Computed values

B1 C1 Hf1 Ti1 (Cmcm, no. 63), (010) face by PET-MAD => MLIP molecular adsorption energy of NH₃ (MLIP-relaxed structures) -1.13 eV
Mg3 Se1 Te2 (Cc, no. 9), (010) face, against: InP by HSE06, as a correction to r2SCAN+rVV10 => HSE06-calculated ionization energy (IE) 6.41 eV, depth of the HSE06 conduction band minimum below the vacuum level 3.21 eV
Cu3 Se2 Ta1 Te2 (F4̄3m, no. 216) by r2SCAN+rVV10 => ρ_calc 6.76 g/cm3, decomposition energy ΔEd (compound minus competing phases) 6 meV atom⁻¹, cohesion energy 4.32 eV/atom
srebrodolskite (Ca₂Fe₂O₅) by r2SCAN+U => volume 12.4 Å3/atom [expt.: volume = 12.38 Å³/atom (diffraction)]
Li8 Te12 Th3 Zr1 (C2, no. 5), (001) face, slab: large by the study of adsorption in HSE06 (starting from r2SCAN's structures) => energy of adsorption of CO from the Heyd–Scuseria–Ernzerhof (HSE06) functional -0.71 eV
Ni2 Ta3 W1 (Fmm2, no. 42), (100) face, without spin polarization by r2SCAN => E_vac − EF 4.34 eV
Fe5 Lu3 O12 (Ia3̄d, no. 230), (100) face by r2SCAN+U (remark: may be polar) => surface energy γ 1.76 J m-2
In1 O6 Te1 Tl1 (P321, no. 150) by HSE06 => theoretical Eg^dir 2.14 eV, theoretical Eg (with SOC) 2.13 eV, ρ_calc 7.84 g/cm3, decomposition energy ΔEd (compound minus competing phases) 15 meV atom⁻¹
Ni1 O6 Pa2 (P321, no. 150) by r2SCAN+U => ΔEf -3.33 eV/atom
B1 Cd2 O5 Tl1 (Pbam, no. 55) by r2SCAN => electronic contribution to the dielectric constant from r2SCAN 4.64
Y3NiPd (Pnnm) by r2SCAN => volume 23.7 Å3/atom
Li2 N4 Zr3 (P3m1, no. 156) by r2SCAN => volume 11.2 Å3/atom